Computed values

AgAl5(100) slab [C2/m], 7.0 Å thick film | MACE-MPA-0 (machine-learned potential) | E_surf: 0.70 J/m^2
BiSbSeTe2 [R3m], freestanding sheet, 2 ML | PBE+D3(BJ) (remark: doubtful) | electron affinity (EA): 4.54 eV
Gd4O4SeS [P2/m] | PBE0 | theoretical bandgap energy: 4.29 eV
MoReSn2S8 [P3m1], S_Sn^0 center (site 2 of 2), 36-atom supercell, referenced to the pure elements | PBE+D3(BJ) | E_f: 1.53 eV
PbTiBr6 [R3], sheet, 1 layer | PBEsol | VBM depth below vacuum: 6.78 eV
w-BN(11-20) slab, 12.8 Å thick film | LDA (remark: doubtful: it includes the strain energy of another functional's geometry) | E_surf: 2.75 J/m^2
BeZn3O4 [I-42m], V_Be^0 center, supercell of 32 atoms | PBEsol | mean outward displacement of first-shell atoms from the defect site: 0.234 Å | largest displacement of a host atom: 0.235 Å
rock-salt PbSe [Fm-3m] | PBEsol | aggregate compressional wave velocity V_P: 3.348 km s⁻¹ | aggregate shear-wave velocity V_S: 1.905 km s⁻¹ | Debye temperature from elastic constants: 203.6 K [experiment: longitudinal speed of sound = 3200 m/s (300 K, ultrasonic pulse-echo), transverse speed of sound = 1760 m/s (NaCl type), Debye temperature = 138 K (cubic, single crystal)]
Mg3ZnS4 [P4/mmm] | HSE06@PBE | theoretical bandgap energy: 2.10 eV
In2AlSb3(100) slab [I-4m2], 6.9 Å thick film | LDA | electron affinity (EA): 4.57 eV
MgZn2O3 [Imm2] | PBE | a: 3.274 Å | cell parameter along the b axis: 9.788 Å | c lattice constant: 4.593 Å | ρ_calc: 4.582 g/cm³ | mean nearest-neighbour distance: 1.990 Å | smallest interatomic separation: 1.981 Å
MgCd3SnSiO8 [R3m] | PW91 (remark: doubtful: it includes the strain energy of another functional's geometry) | mixing energy relative to Mg4SnSiO8 and Cd4SnSiO8 in the F-43m structure: 21.75 meV atom⁻¹
SnPtTe4, (110) slab, ~11 Å thick ({100} of the parent cubic lattice), outermost Pt replaced by Hf | HSE06 | theoretical min. direct gap: 0.591 eV
BaSr3Zr4O12 [Pm] | PBE | ρ_calc: 5.512 g/cm³ | mean nearest-neighbour distance: 2.207 Å | a: 5.878 Å | cell parameter along the b axis: 8.312 Å | c lattice constant: 5.901 Å | ∠(a, c) of the conventional cell: 90.13 deg
theta-Al2O3, N_O center (site 2 of 3), N doping level: 16.7% | HSE06@PBE | theoretical HOMO-LUMO gap: 2.356 eV | net spin magnetic moment per cell: 1 μB | maximum spin magnetic moment on a single atom: 0.276 μB
SnGeTe2 [Cm] | rev-vdW-DF2 | theoretical min. direct gap: 0.302 eV
KH [Fm-3m], (110) surface, 7.9 Å film | LAK | electron affinity (EA): 0.66 eV
InAlO3 [Cm] | LDA | E_f: -2.43 eV/atom
In2AlGaP3As [Cm] | PBE+D3(BJ)-ATM | aggregate shear-wave velocity V_S: 2.910 km s⁻¹ | Debye temperature from elastic constants: 337.2 K
Y2Sc2InN5 [R3m], Sc_Y^0 center (site 1 of 2), supercell of 30 atoms | r2SCAN | theoretical largest eigenvalue gap in the neighborhood of the Fermi level: 0.992 eV | theoretical HOMO-LUMO gap: 0.992 eV
SnO [Pnma] | r2SCAN+rVV10 | atomic volume: 19.3 Å³/atom [experiment: SnO (P4/nmm): volume = 17.48 Å³/atom (diffraction)]
MoAlB MAB phase, V_Al^0 center, supercell of 30 atoms | PBEsol | electronic density of states near the Fermi level (within about 0.4 eV): 0.245 states/eV per atom
L10 NiFe [P4/mmm], (110) surface, 3.5 Å film | r2SCAN | electronic density of states near the Fermi level (within about 0.2 eV): 0.884 states/eV per atom | spin polarisation near the Fermi level: -74.06 % | maximum spin magnetic moment on a single atom: 3.114 μB
RuZnB4(110) slab [Pmm2], 4.9 Å thick film | PBE | work function Φ: 4.42 eV